| Formula | Symmetry | Case | experiment | Theory | Calculated smallest direct gap [eV] |
|---|---|---|---|---|---|
| Sc₂GaAlN₄ | #123 | - | - | HSE06 | 1.926 |
| fergusonite yttrium niobate | #15 | (010)-oriented surface, film 5.5 angstroms in thickness | bulk YNbO4 (C2/c): band gap = 4.1 eV | PBEsol | 4.042 |
| InGa₂As₃ | #119 | (100)-oriented surface, film 10.4 angstroms in thickness | - | HSE06 | 1.363 |
| CsSbF₆ (cesium hexafluoroantimonate) | #148 | (112̄0)-oriented surface, film 8.2 angstroms in thickness | - | HSE06@PBE | 7.554 |
| KCl (potassium chloride) | - | film, in (110) orientation,, roughly 9 Å in thickness, outermost K sites occupied by Cs | - | r2SCAN | 4.693 |
| tetragonal lanthanum niobate | - | (001)-oriented surface, film 5.7 angstroms in thickness | bulk LaNbO4 (monoclinic fergusonite, C2/c): band gap = 4.35 eV (powder, UV-vis diffuse reflectance) | vdW-DF2 | 3.926 |
| AlTaO4 | C2/m | (001) surface, 6.2 Å film | - | PBE0@PBE | 6.912 |
| wurtzite GaP | P63mc | - | GaP (P63mc): band gap = 2.19 eV (nanostructure, film, 10 K, photoluminescence excitation) | WC | 1.260 |
| SiSn | #194 | (0001)-oriented surface, 20.7 Å thick hydrogen-passivated film | - | PBEsol | 0.356 |
| layered hexagonal aluminum nitride | #194 | (101̄0)-oriented surface, film 5.7 angstroms in thickness | AlN (F-43m): smallest direct gap = 5.93 eV (film, spectroscopic ellipsometry) | PBE+D3(BJ) | 1.804 |
| Bi₂Sb₄Te₉ | #12 | two-dimensional crystal, 2-layer | - | PBEsol+D3 | 0.498 |
| B-tantalum pentoxide | #15 | (001)-oriented surface, film 5.4 angstroms in thickness | bulk Ta2O5 (Amm2): band gap = 4.0 eV (powder, diffuse reflectance) | r2SCAN | 3.232 |
| rock-salt strontium telluride | #225 | (110)-oriented surface, film 7.0 angstroms in thickness | bulk SrTe (Fm-3m): smallest direct gap = 3.6 eV (optical spectroscopy) | PBEsol | 0.959 |
| RbPb₂AsBr₂ | #187 | (112̄0)-oriented surface, film 4.3 angstroms in thickness | - | PBEsol | 1.554 |
| GeSi₂ | #15 | (001)-oriented surface, 12.9 Å thick hydrogen-passivated film | - | PBE | 0.764 |
| alpha-lithium nitride | - | (101̄0)-oriented surface, film 9.4 angstroms in thickness | - | r2SCAN | 1.409 |